Computed values

Q: What does DFT-r2SCAN give for TiP2O6 (R-3)?
A: The calculated density is 2.88 g/cm3, the energy relative to competing phases is 33 meV/atom and the cohesive energy per atom is 5.75 eV atom⁻¹.

Task: estimate the DFT-r2SCAN result for trigonal Ag₉MnO₂ (P-3m1).
Answer: calculated density 9.40 g/cm3, energy relative to competing phases 26 meV/atom, cohesive energy per atom 3.37 eV atom⁻¹ and Fermi-level density of states 0.30 per eV per atom

Q: What does DFT-r2SCAN give for tetragonal RuCoSr₂O₆ (I4/m)?
A: The max. atomic moment is 2.83 μB, the saturation magnetisation μ_0M_s is 0.00 T and the energy gain of the FM state over the most stable alternative spin configuration is -72 meV per magnetic atom.

Task: estimate the r²SCAN+rVV10 result for trigonal Pt₃Bi₄Se₃ (P31m).
Answer: formation enthalpy -0.17 eV atom⁻¹

Task: estimate the r²SCAN+rVV10 result for monoclinic ZnSiO₆H₆ (Pc).
Answer: magnetic moment 0.00 μB/atom

Q: What does DFT-r2SCAN give for tetragonal Pt₂PdY (P4/mmm)?
A: The calculated density is 14.14 g/cm3, the energy relative to competing phases is -5 meV/atom, the cohesive energy per atom is 5.91 eV atom⁻¹ and the Fermi-level density of states is 0.61 per eV per atom.

Q: What does DFT-r2SCAN give for Ba4GeSiO4 (Pmn21)?
A: The calculated density is 5.20 g/cm3, the energy relative to competing phases is 35 meV/atom and the cohesive energy per atom is 5.25 eV atom⁻¹.

Q: What does DFT-r2SCAN give for Hf2TaW2C5 (I4/mmm)?
A: The B0 is 312 GPa.

Q: What does r²SCAN+U+rVV10 give for monoclinic W₂Cl₇ (C2)?
A: The calculated Eg (direct) is 0.66 eV.

Task: estimate the DFT-HSE06 result for orthorhombic Lu₂TeO₆ (lutetium tellurate) (Aea2).
Answer: calculated band gap Eg 2.63 eV

Q: What does r²SCAN+rVV10 give for cubic MgLu₂S₄ (Fd-3m)?
A: The calculated Eg (direct) is 2.28 eV.

Q: What does DFT-r2SCAN give for CrAl8 (R-3)?
A: The calculated density is 3.19 g/cm3, the energy relative to competing phases is 40 meV/atom, the cohesive energy per atom is 3.63 eV atom⁻¹ and the Fermi-level density of states is 0.38 per eV per atom.

Task: estimate the GW (G₀W₀@r²SCAN) result for trigonal GaBaSiH (P3m1) (start: r²SCAN).
Answer: calculated band gap Eg 1.07 eV

In experiments on CsTaN2 (Fd-3m), the band gap is 2.2 eV (powder, diffuse reflectance).
Q: What does DFT-HSE06 give for CsTaN2 (I-42d)?
A: The calculated Eg (direct) is 3.26 eV.

Task: estimate the DFT-PBE result for a CrB-type strontium monogermanide(010) slab (Cmcm).
Answer: surface energy γ 0.37 J m⁻²

Task: estimate the DFT-r2SCAN result for monoclinic Cr₅Se₅S₂Cl (Cm).
Answer: calculated density 4.81 g/cm3, cohesive energy per atom 3.81 eV atom⁻¹ and Fermi-level density of states 0.029 per eV per atom